Compound  Space group  Case  lab value  Method  Volume [A^3/atom]
MgTaRh₂  P4/mmm  -  -  DFT (PBEsol)  15.4
K₂CaBr₄  I4/mmm  -  -  MS-B86bl  41.1
BiSb₅Te₉  P3m1  -  -  rVV10  34.5
2H-TaS₂  -  -  volume 19.18 Å³/atom (diffraction)  rVV10  20.2
KCN  R3m  under 20 GPa  -  DFT (PBEsol)  12.6
Ti₂Ni₃  Cmcm  -  -  DFT (PBEsol)  12.4
CaHOBr  P6₃mc  -  -  optB88-vdW  17.3
hexagonal Pd₂Ge  -  -  -  r2SCAN meta-GGA  15.1
Y₄N₂STeSe  P1  -  -  r2SCAN meta-GGA  23.2
C₄H₁₀Se  P2₁  under 3 GPa  -  HSE06+D3(BJ)  7.7
KLiCrO₄  I-4  +1% (001) biaxial strain  unstrained KLiCrO4 (Pna21): volume 15.01 Å³/atom (diffraction)  PET-MAD-S 1.6 (machine-learned potential)  17.3
CdSr₂IrO₅  Immm  -  -  vdW-DF2  16.0
TaAs  I4₁md  under uniaxial strain of -1% in the [100] direction  -  DFT (PBEsol)  17.0
L10 NbIr  -  under uniaxial strain of +2% in the [001] direction  unstrained NbIr (P4/mmm): volume 15.68 Å³/atom (diffraction)  DFT-LDA  15.4
TlRhS₂  R3m  -  -  HSEsol+SOC  19.6
WPd₃Cu₂  P4/mmm  -  -  r2SCAN+SOC  13.8
WRu₆Ti₅  Cmmm  -  -  HSE06 hybrid DFT  14.3
Pd₃In₂Sn₃  R-3m  -  -  HSE06 hybrid DFT  20.6
Ti4VN4  I4/m  -  -  DFT (PBEsol)  10.0
CdAl2O4  R3m  -  -  r2SCAN meta-GGA  10.5
C₈H₁₀P₂  P2₁/c  -  -  r2SCAN+D3(BJ)  11.0
Mg2AgF5  Cmcm  -1% biaxial strain in the (001) plane  -  DFT (PBEsol)  12.3
In3GaAs4  Amm2  -  -  r2SCAN50  27.4
Ti₂Ag₅  I4/mmm  under uniaxial strain of -1.5% in the [100] direction  -  PET-OMat-S (machine-learned potential)  17.6
Nb₅Ni₃  P4/mmm  -  -  r2SCAN meta-GGA  15.0
Pt₂Ge₂SSe₃  I4/mmm  under 4 GPa  -  DFT (PBEsol)  17.7
RhSn₂  Fm-3m  -  RhSn2 (I4/mcm): volume 19.25 Å³/atom (diffraction)  DFT-LDA  20.5
InGa₃PBi₃  Pmm2  -  -  PET-OMAD-S (machine-learned potential)  29.6
NbSb  P2₁3  -  -  PET-OMat-S (machine-learned potential)  20.4
Zr₂Hf₂S₇Se  Cm  -  -  HSE06 hybrid DFT  23.7
Ga3AlSe3S  P3m1  -1.5% biaxial strain in the (0001) plane  -  PET-MAD-S 1.6+D3(BJ) (machine-learned potential)  23.1
BaSr₂S₃  C2/m  -  -  PBEsol+SOC  28.3